Calculated properties

Task: estimate the DFT-PBEsol result for monoclinic Ti2MgP2O10 (P21/c).
Answer: mean atomic volume 11.6 Å^3/atom

In the lab, unstrained InSb (F-43m) shows a volume of 33.98 Å³/atom (diffraction).
Q: What does PBE+D3 give for zinc-blende InSb (F-43m) (+1% uniaxial strain along [111])?
A: The mean atomic volume is 36.2 Å^3/atom.

Q: What does PBE+D3(BJ) give for WSnS3Te (P-6m2)?
A: The mean atomic volume is 21.1 Å^3/atom.

Q: What does PBE+D3(BJ) give for trigonal ZrHfSe4 (P-3m1) (+0.75% (0001) biaxial strain)?
A: The mean atomic volume is 24.6 Å^3/atom.

Task: estimate the SevenNet-0 (machine-learned potential) result for trigonal LiCsSO (P3m1).
Answer: mean atomic volume 26.7 Å^3/atom

Task: estimate the DFT-PBE result for B3 AlP (+0.75% (001) biaxial strain).
Answer: mean atomic volume 21.0 Å^3/atom

In experiments on unstrained ZnTe (F-43m), the volume is 28.22 Å³/atom (diffraction).
Task: estimate the r²SCAN+D3(BJ) result for zincblende ZnTe (+2% (001) biaxial strain).
Answer: mean atomic volume 28.5 Å^3/atom

Task: estimate the SevenNet-l3i5 (machine-learned potential) result for trigonal GeSi5C6 (P3m1) (-4.5% (0001) biaxial strain).
Answer: mean atomic volume 10.0 Å^3/atom